DFT results

| crystal | space group | case | method | result | lab value |
|---|---|---|---|---|---|
| Cu5ZnS4Te2 | P3m1 | P substituting for S (site 3 of 4), 25% P | PBE+D3(BJ) | lattice constant a 3.784 Å; mean distance from the doped site to its 4 nearest neighbours 2.220 Å; change in volume per atom -0.355 % | - |
| Zn2CaSb2 | P-3m1 | - | DFT (PBE) | lattice constant a 4.498 Å; lattice constant c 7.469 Å | a = 4.434, c = 7.449 Å (trigonal CaAl2Si2 type, 173 K, single crystal x-ray diffraction) |
| wurtzite magnesia | - | - | DFT (PBE) | lattice constant a 3.312 Å; lattice constant c 5.113 Å | - |
| ordered W0.5Mo0.5B2 | R3m | - | DFT-LDA | lattice constant a 2.981 Å; lattice constant c 20.76 Å | - |